With r²SCAN+rVV10, we obtain for GaSe in C2/m a formation enthalpy of -0.64 eV/atom. In experiments on GaSe (phase not stated), the formation enthalpy is -38 kcal/mol (298 K). With DD-RSH-CAM with spin-orbit coupling, we obtain for MgAl$_2$Te$_4$ in I$\bar{4}$2m a theoretical energy band gap of 2.38 eV. Calculations on Na$_2$(NO$_3$)(OH) in P1 with r²SCAN+rVV10 yield a theoretical energy band gap of 2.72 eV. Calculations on LiBe$_2$F$_5$ in C222$_1$ with r²SCAN+rVV10 yield a magnetic moment per atom of 0.00 μ_B/atom. With r²SCAN+U, we obtain for Li$_2$VO(P$_2$O$_7$) in P2$_1$/c a formation enthalpy of -2.54 eV/atom. Calculations on NaLiZnO$_2$ in P3m1 with r2SCAN meta-GGA yield an average volume per atom of 10.7 Å³ per atom. With r2SCAN meta-GGA, we obtain for Hf$_3$Zr$_3$OsBi$_2$ in P$\bar{6}$2m an average volume per atom of 22.3 Å³ per atom. With r²SCAN+rVV10, we obtain for cubic Na$_2$S a mass per unit volume of 1.90 g/cm^3, an energy relative to competing phases of -598 meV per atom and a cohesive energy per atom of 3.05 eV/atom. Experiment gives it a density of 1.856 g/cm³ (cubic, 287 K) and a cohesive energy of 207.4 kcal/mol (antifluorite). Calculations on LiHf$_2$Re in Fm$\bar{3}$m with r2SCAN meta-GGA yield a formation enthalpy of -0.20 eV/atom. Calculations on CaZn$_2$P$_2$ in P$\bar{3}$m1 with r²SCAN+rVV10 yield a lowest optical phonon frequency ω$_{opt}$(Γ) of 93 cm^-1 and a maximum phonon frequency ω$_{max}$ at Γ (with NAC) of 347 cm^-1. Calculations on ThMo$_2$Si$_2$C in P4/mmm with r2SCAN meta-GGA yield a mass per unit volume of 8.51 g/cm^3, a cohesive energy per atom of 6.24 eV/atom and a density of states at the Fermi level of 0.412 per eV per atom. Calculations on NaClO2 in C2/c with r²SCAN+rVV10 yield an average volume per atom of 14.2 Å³ per atom. With r2SCAN meta-GGA, we obtain for CaYSe2 in P4/mmm a smallest principal value of ħω_p of 4.46 eV, a solar absorptance of a flat surface of 52 %, a quasi-static Q$_{LSPR}$ (−ε$_1$/ε$_2$) at 633 nm of 0.28, an optical reflectance for 633 nm light of 26 % and a VLT of a 10 nm film of 91 %. Calculations on CuAlBr$_4$ in P$\bar{4}$2c with HSE06 hybrid DFT yield a theoretical energy band gap of 3.89 eV. In experiments on it, the optical gap is 4.39 eV (powder, diffuse reflectance onset). Calculations on zinc-blende CoO in F-43m with r2SCAN meta-GGA yield an average volume per atom of 11.4 Å³ per atom. Experimentally, CoO (Fm-3m) has a volume of 9.71 Å³/atom (diffraction). With Boltzmann equation in PBEsol, we obtain for LaPdSb in F$\bar{4}$3m (temperature: 300) an average lattice thermal conductivity at 300 K from the Boltzmann transport equation (PBEsol) of 2.39 W/(m K), a phonon thermal conductivity κ$_{ph}$ in the direction where it is lowest, from the Boltzmann equation with the PBEsol functional at 300 K of 2.39 W/(m K), a ratio of highest to lowest directional lattice thermal conductivity at 300 K from the Boltzmann transport equation with PBEsol of 1.00, a phonon ⟨Γ/ω⟩ at 300 K (PBEsol, BTE) of 1.9 % and an interband tunnelling share of κ$_{lat}$ at 300 K (Boltzmann equation, PBEsol functional) of 3 %.